First-principles data

| Crystal | Space group | System | Functional | Remark | Result | measured |
|---|---|---|---|---|---|---|
| InP | P63mc | on the lattice of InAs | PET-OMat-S+D3(BJ) (machine-learned potential) | - | lowest q = 0 optical phonon frequency ν$_{opt}$ (minus sign if imaginary) 56.90 cm^-1 | - |
| orthorhombic BaBr$_{2}$ | - | pressure: 2 GPa | DFT (PBEsol) | - | volume 30.8 Å^3/atom | BaBr2 (Pnma) at ambient pressure: volume = 33.90 Å³/atom (diffraction) |
| cubic BaZrO3 | Pm-3m | +1.5% uniaxial strain along [001] | DFT (r2SCAN) | - | volume 15.0 Å^3/atom | unstrained BaZrO3 (Pm-3m): volume = 14.73 Å³/atom (diffraction) |
| cubic O$_{6}$Pb$_{2}$SnTi | Fm-3m | pressure: 6 GPa | DFT (PBEsol) | - | CBM effective mass 0.27 m₀ | - |
| rhombohedral CrN$_{2}$Ti | R-3m | - | rSCAN | doubtful: it includes the strain energy of another functional's geometry | energy relative to the ordered P-3m1 structure -29.02 meV atom⁻¹ | - |
| cubic Ti | Fm-3m | - | DFT (PBE) | - | second-order elastic constant C$_{44}$ 57.69 GPa | - |
| tetragonal AsGe$_{2}$N$_{4}$Tl | I-4 | pressure: 8 GPa | DFT (LDA) | - | volume 12.4 Å^3/atom | - |
| R8 Ge | R-3 | - | GFN1-xTB (tight binding) | without LO-TO splitting | highest-frequency Γ mode without LO–TO splitting 219 cm^-1 | Ge (Fd-3m): highest zone-centre phonon = 301 cm⁻¹ (Raman spectroscopy) |
| cubic Ba$_{2}$O$_{6}$PaY | Fm-3m | - | MACE-MPA-0 (machine-learned potential) | - | Hill shear modulus 59.77 GPa; polycrystalline Young's modulus (Hill) 153.3 GPa; second-order elastic constant C$_{11}$ 210.3 GPa; second-order elastic constant C$_{12}$ 71.29 GPa; second-order elastic constant C$_{44}$ 54.03 GPa; ν (Hill average) 0.283 | - |
| orthorhombic CaGe$_{2}$HfMg | Cmmm | - | MACE-MPA-0 (machine-learned potential) | - | lowest q = 0 optical phonon frequency ν$_{opt}$ (minus sign if imaginary) 61.13 cm^-1 | - |
| hexagonal CuInSn$_{2}$ | P-6m2 | in the unit cell of AuCuSn$_{2}$ | DFT (PBE) | - | DOS within ~0.2 eV of E$_{F}$ 0.386 states/eV per atom | - |
| ScRuCd2 | Fm-3m | - | revPBE | - | DOS within ~0.2 eV of E$_{F}$ 1.206 states/eV per atom; mean magnitude of the group velocity on the Fermi surface 2.989 10⁵ m/s | - |
| GaAl5N6 | Pm | - | DFT (PBE) | doubtful | CBM effective mass 0.38 m₀ | - |
| tetragonal Co$_{2}$PdSi$_{8}$Ti | P4/mmm | - | DFT (PBE) | - | formation energy per atom -0.36 eV atom⁻¹ | - |
| orthorhombic NbS$_{8}$Ta$_{2}$V | Pmmm | -3% (001) biaxial strain | DFT (PBEsol) | - | DOS within ~0.4 eV of E$_{F}$ 0.557 states/eV per atom; spin polarization near the Fermi level 2.53 %; maximum atom-resolved spin moment 0.121 μB; average in-plane stress (σ$_{xx}$ + σ$_{yy}$)/2 (tensile > 0) -10.14 GPa | - |
| Ni4GeSi3 | Pm | on the lattice of Pt4GeSi3 | DFT (PBEsol) | - | DOS within ~0.2 eV of E$_{F}$ 0.364 states/eV per atom | - |
| trigonal Co$_{3}$Ge$_{4}$Ni$_{4}$ | P3m1 | +1% (11-20) biaxial strain, out-of-plane dimension fixed | DFT (LDA) | - | calculated energy band gap 0.00 eV | - |
| tetragonal Al$_{2}$NP | P-4m2 | - | revPBE | without LO-TO splitting | highest-frequency Γ mode without LO–TO splitting 503 cm^-1 | - |
| orthorhombic CaNiOS | Pmmm | - | DFT (PBE) | - | volume 16.8 Å^3/atom | - |
| B27 SiTi | - | [010] axis strained uniaxially by -1.5% | DFT (PBE) | - | calculated energy band gap 0.00 eV | unstrained SiTi (Pnma): band gap = 0 eV (metallic, no gap) |
| triclinic MnNaO$_{2}$ | P-1 | [001] axis strained uniaxially by +0.5% | PBE+U | - | maximum atom-resolved spin moment 3.854 μB | unstrained MnNaO2 (P-1): ordered moment = 2.92 μB (for Mn, neutron powder diffraction) |
| monoclinic MoSi$_{4}$W | P2 | -1.6% (010) biaxial strain | DFT (PBEsol) | - | volume 13.0 Å^3/atom | - |
| monoclinic S$_{2}$Si | P2$_{1}$/c | - | PET-OMAD-S+D3(BJ) (machine-learned potential) | - | energy difference ΔE with respect to the Ibam phase -16.04 meV atom⁻¹ | - |
| fluorite CaF$_{2}$ | - | sheared by +4.5% between the [001] and [110] axes | HSEsol | - | calculated min. direct gap 9.622 eV | unstrained CaF2 (Fm-3m): smallest direct gap = 12.1 eV (far-UV reflectance) |